Computed values

formula & space group & system & measured & theory & remark & result \\
\hline
LaSc3InN5 & Imm2 & - & - & PET-OMAD-S (machine-learned potential) & - & average volume per atom 12.8 Å³ per atom \\
Ba6NaCd2In3 & Immm & +2% biaxial strain in (010), no Poisson relaxation & - & DFT-r2SCAN & - & N(E) within ~0.4 eV of E_F 0.806 states/eV per atom; E_strain 4.756 meV/atom; direction-averaged in-plane stress σ_ip (positive for tension) 0.885 GPa \\
PtS2 & R-3m & (0001) in-plane biaxial strain of -3.6% & unstrained PtS2 (P-3m1): band gap 0.95 eV & HSE06+D3(BJ) & - & calculated bandgap 1.58 eV \\
Cu3In & Pm-3m & - & - & PET-OMAD-S (machine-learned potential) & - & G_H 39.24 GPa; Young's modulus E in the Hill approximation 105.8 GPa; elastic constant C11 141.3 GPa; elastic constant C12 103.8 GPa; elastic constant C44 63.95 GPa; isotropic Poisson ratio (VRH) 0.348 \\
Sr2IrH5 & I4mm & uniaxial strain ε = +3.6% along [001] & - & DFT (LDA) & - & calculated bandgap 0.58 eV \\
2H-NbSe2 & P63/mmc & - & - & HISS & - & N(E) within ~0.2 eV of E_F 0.747 states/eV per atom \\
WCo3Si4 & R3 & - & - & DFT (LDA) & - & formation energy per atom -0.47 eV atom⁻¹ \\
MgHg2WN4 & I-42m & - & - & DFT-r2SCAN & - & calculated smallest valence-to-conduction band gap at the same k-point 1.273 eV \\
Ga2Se3 & Cm & - & Ga2Se3 (Cc): volume 24.56 Å³/atom (diffraction) & DFT (LDA) & - & average volume per atom 26.0 Å³ per atom \\
AlRu & P21/m & keeping the AlCu lattice & - & DFT (LDA) & doubtful: a control may not isolate what it is meant to, or may not be quite as described & N(E) within ~0.4 eV of E_F 0.727 states/eV per atom \\
Ta3Au2 & I4/mmm & - & - & EAM (force field) & doubtful: it relaxed to a cell whose proportions differ from the given one's by over 8% & G_H 43.40 GPa; Young's modulus E in the Hill approximation 119.3 GPa; elastic constant C11 193.6 GPa; elastic constant C12 138.3 GPa; elastic constant C13 144.8 GPa; elastic constant C33 185.1 GPa \\
Ti3SnN2 & P63/mmc & - & - & DFT-HSE06 & doubtful: it includes the strain energy of another functional's geometry & formation energy per atom -1.34 eV atom⁻¹ \\
TiWSi2 & Pmn21 & - & - & DFT-PBEsol & - & electron-phonon resistivity at 300 K 65.2 uOhm cm \\
LiScRhSb & F-43m & - & - & DFT-PBEsol & - & K_0 119 GPa \\
TlInSe2 & R3m & - & - & WC & doubtful: it includes the strain energy of another functional's geometry & formation energy per atom -0.48 eV atom⁻¹ \\
Ba2HgAuAs2 & P-6m2 & - & - & DFT-r2SCAN & doubtful & lattice parameter c 9.113 angstrom \\